Computed values

Crystal; Symmetry; System; Theory; Remark; Result; expt.
AgCuInTe3; Cm; -; r²SCAN; -; "theoretical density 6.067 g cm⁻³; mean NN distance 2.629 Å; lattice constant a 14.72 Å; unit-cell parameter b 4.351 Å; lattice parameter c 6.320 Å; β (conventional cell) 115.2 degrees"; -
CuAlS2 (copper aluminum disulfide); No. 194; -; PBEsol; -; "theoretical density 3.521 g cm⁻³; mean NN distance 2.191 Å; lattice constant a 3.517 Å; lattice parameter c 13.62 Å; average of the 6 shortest interatomic distances from the Al site 2.402 Å"; CuAlS2 (chalcopyrite, I-42d): density 3.47 g/cm³
Sc2PtAl4Sn2; No. 139; -; r²SCAN; -; "theoretical density 5.892 g cm⁻³; mean NN distance 2.696 Å; lattice constant a 4.279 Å; lattice parameter c 19.40 Å; average of the 9 shortest interatomic distances from the Sn site 2.966 Å"; -
ZrO2; Pbca; -; r²SCAN; -; "theoretical density 5.100 g cm⁻³; mean NN distance 2.059 Å; lattice constant a 5.557 Å; unit-cell parameter b 9.992 Å; lattice parameter c 5.781 Å; smallest separation between any zirconium atom and another atom 2.040 Å"; "a = 10.086, b = 5.261, c = 5.091 Å (powder, time-of-flight neutron diffraction, on the paper's own axes); ZrO2 (baddeleyite, P21/c): density 5.826 g/cm³"
Heusler TiFe2Ga; -; (001) biaxial strain, ε = +1.5%; r²SCAN; doubtful; "theoretical density 7.124 g cm⁻³; mean NN distance 2.591 Å; distance from titanium to the closest atom in its first coordination shell 2.591 Å; longest center-to-vertex distance in the Ti coordination polyhedron 2.591 Å; relative change in the (001) interplanar spacing 4.048 %"; -
Hg2Ga2S3Se; R3m; -; r2SCAN+D3(BJ); -; "theoretical density 5.792 g cm⁻³; mean NN distance 2.433 Å; lattice constant a 4.054 Å; lattice parameter c 43.24 Å; average of the 4 shortest interatomic distances from the Hg site 2.562 Å"; -
Ni3AgIn2Bi; No. 8; -; r²SCAN; -; "theoretical density 9.613 g cm⁻³; mean NN distance 2.564 Å; lattice constant a 12.22 Å; unit-cell parameter b 4.192 Å; lattice parameter c 5.183 Å; β (conventional cell) 109.9 degrees"; -
Al4NP2As; No. 6; -; PBEsol; -; "theoretical density 2.997 g cm⁻³; mean NN distance 2.152 Å; lattice constant a 6.027 Å; unit-cell parameter b 3.684 Å; lattice parameter c 6.459 Å; β (conventional cell) 90.47 degrees"; -